How well do first-principles methods describe Co2Te3O8 (C2/c)?

Formation energy. Measurements give -1514 kJ/mol, or -1.207 eV/atom (formation enthalpy, powder, 298.15 K, acid-solution calorimetry in 5 N HCl). Calculations give -0.942 eV/atom with DFT-PBEsol, -1.489 eV/atom with PBE+U, -1.177 eV/atom with r2SCAN+rVV10, -1.133 eV/atom with DFT-r2SCAN, -1.256 eV/atom with r2SCAN+U, -1.18 eV/atom with DFT-HSE06 and -1.239 eV/atom with r2SCAN+U+rVV10.

Bulk modulus. Measurements give 40 GPa (powder, synchrotron X-ray diffraction in neon). Calculations give 54 GPa with DFT-PBEsol, 54 GPa with DFT-r2SCAN, 53 GPa with r2SCAN+U, 48 GPa with DFT-HSE06, 59 GPa with r2SCAN+U+rVV10 and 60 GPa with r2SCAN+rVV10.

Highest zone-center phonon (calculated without LO-TO splitting). Experiment gives 756 cm⁻¹ (powder, Raman in a diamond anvil cell). Calculations give 748 cm⁻¹ with r2SCAN+U.